First-principles data

HSE06 gives Zn6HfMg (P4/mmm) (remark: doubtful: it includes the strain energy of another functional's geometry) a formation energy from the elements of -0.07 eV/atom.

PET-OMat-S (machine-learned potential) gives Al8In (I4/mmm) a lowest optical-branch frequency at the BZ center (negative for an imaginary mode) of 65.91 cm-1.

HSE06 gives indium(III) oxide (In2O3) (C2/m) (uniaxially strained by +3% along [100], zero transverse strain) (remark: without LO-TO splitting) a maximum zone-center phonon frequency (no LO-TO splitting) of 621 cm-1. Experimentally, In2O3 (Ia-3) has a highest zone-centre phonon of 636 cm⁻¹ (at 10 K, by Raman spectroscopy, on a single crystal).

PET-OMAD-S (machine-learned potential) gives TiCdCu2S2Se2 (C2) a cell volume per atom of 21.0 A^3/atom.

HSE06 predicts that CdZnO4 (P21/c) has a crystallographic density D_x of 6.058 g cm⁻³, an avg. NN distance r_NN of 1.702 angstrom, a cell parameter a of 5.089 angstrom, a b of 5.102 angstrom, a unit-cell edge length c of 5.106 angstrom and an interaxial angle β in the conventional cell of 90.52 degrees.

r²SCAN gives Al2CuAgS4 (I-42m) a Debye temperature from elastic constants of 339.7 K.

PBEsol predicts that Al2GaAs3 (Cmc21) has a K_0 of 71 GPa.

HSE12s gives ZnMg2As2 (P3m1) ((0001)-plane biaxial strain: -1.5%) a calculated VBM–CBM gap of 1.22 eV.

r²SCAN predicts that BiRu2Mn (Fm-3m) has a crystallographic density D_x of 12.19 g cm⁻³, an avg. NN distance r_NN of 2.742 angstrom, a cell parameter a of 6.333 angstrom and an average Bi-site bond length (8 nearest neighbors) of 2.742 angstrom.

HSE06+D3(BJ) predicts that Ga6In2Se7S (P3m1) ((0001)-plane biaxial strain: +1%) (remark: without LO-TO splitting) has a maximum zone-center phonon frequency (no LO-TO splitting) of 323 cm-1.

HSE06 predicts that NaKInGaF6 (F-43m) has a calculated VBM–CBM gap of 5.10 eV.

LDA predicts that Pt2Mo-type Ni2Mo (remark: doubtful: it includes the strain energy of another functional's geometry) has a formation energy from the elements of -0.12 eV/atom.

PBEsol gives MgMo2O4 (Fd-3m) (at 3 GPa) an electronic density of states near the Fermi level (within about 0.4 eV) of 0.461 states/eV per atom.

r2SCAN+D3(BJ) predicts that ScRbO2 (P63/mmc) (pressurized to 3 GPa) has a calculated VBM–CBM gap of 4.02 eV.

HSE06+D3 gives hafnium trisulfide (HfS3) (P21/m) a calculated E_g^dir of 1.985 eV. Measurements on HfS3 (monoclinic ZrSe3-type, P21/m) find a smallest direct gap of 2.3 eV (nanostructure, UV-vis-NIR absorption).

PBEsol+D3 predicts that AgCu3Cl4 (I-42m) has a lowest optical-branch frequency at the BZ center (negative for an imaginary mode) of -35.67 cm-1.

PBEsol+DMFT predicts that PbMnSr2Te4 (P2/m) has a largest long-lived d-shell local moment in the paramagnetic state of 4.874 μB and a largest equal-time local magnetic moment of any d shell of 4.887 μB.

r²SCAN gives cubic Laves phase Cr2Ta (+2.25% biaxial (111) strain at constant perpendicular cell length) (remark: doubtful) a strain energy per atom of 23.73 meV atom⁻¹.

PBEsol gives AlPt4Ti (Cmmm) ((001)-plane biaxial strain: +3%) (remark: without LO-TO splitting) a maximum zone-center phonon frequency (no LO-TO splitting) of 364 cm-1.

PBEsol+DMFT predicts that VMgGe (P4/nmm) (pressurized to 6 GPa) has a calculated VBM–CBM gap of 0.00 eV.

HSE06 predicts that NiLaCa2Sr (P4/mmm) (remark: without LO-TO splitting) has a maximum zone-center phonon frequency (no LO-TO splitting) of 181 cm-1.

rev-vdW-DF2 predicts that rhombohedral tungsten disulfide (+3% shear deformation between [1-100] and [11-20]) (remark: doubtful: two programs disagree under rev-vdW-DF2) has a c-axis lattice thermal conductivity at 300 K of 3.136 W/m·K. In the lab, unstrained WS2 (P63/mmc) shows a thermal conductivity of 2.9 W/(m K) (along c, 295 K, frequency-domain thermoreflectance).

PET-OMat-S (machine-learned potential) gives KNaSe (F-43m) a formation energy from the elements of -1.04 eV/atom.

r²SCAN gives BiTeF (R-3m) a cell volume per atom of 26.5 A^3/atom.

PBEsol gives silicon carbide (SiC) (Pmm2) a lowest optical-branch frequency at the BZ center (negative for an imaginary mode) of 216.5 cm-1, a direction-averaged lattice contribution to the thermal conductivity at 300 K of 157.2 W/m·K and a κ_l,avg (300 K, no isotope scattering) of 167.9 W/m·K. In experiments on SiC (phase not stated), the thermal conductivity is 5 W/(cm K).

r2SCAN+rVV10 predicts that ZnBeTe2 (Pmc21) (remark: doubtful: it includes the strain energy of another functional's geometry) has a formation energy from the elements of -0.48 eV/atom.

PET-MAD-S 1.6 (machine-learned potential) gives Ga5InP3As3 (P3m1) a lowest optical-branch frequency at the BZ center (negative for an imaginary mode) of 35.94 cm-1, a direction-averaged lattice contribution to the thermal conductivity at 300 K of 20.34 W/m·K, a basal-plane (⊥ c) lattice thermal conductivity at T = 300 K of 23.61 W/m·K, a c-axis lattice thermal conductivity at 300 K of 13.80 W/m·K and a κ_l,avg (300 K, no isotope scattering) of 20.77 W/m·K.

N12 predicts that CuKS (Cmcm) has a m_h* (harmonic average over directions) of 0.335 m_0.

PBEsol predicts that Zn2HgCd5Se8 (P3m1) has a G_Hill of 16.42 GPa, a Young's modulus (Voigt–Reuss–Hill average) of 44.71 GPa, an elastic constant C11 of 74.48 GPa, an elastic constant C12 of 43.57 GPa and an elastic constant C13 of 38.66 GPa.

GFN1-xTB (tight binding) gives Ga2Al2As3Sb (C2) a cell volume per atom of 23.9 A^3/atom.

PET-OMat-S (machine-learned potential) gives HgLiSeI (R3m) (remark: without LO-TO splitting) a maximum zone-center phonon frequency (no LO-TO splitting) of 315 cm-1.

HSE06 predicts that AcLi2BSe3S (Cm) has a calculated VBM–CBM gap of 2.31 eV.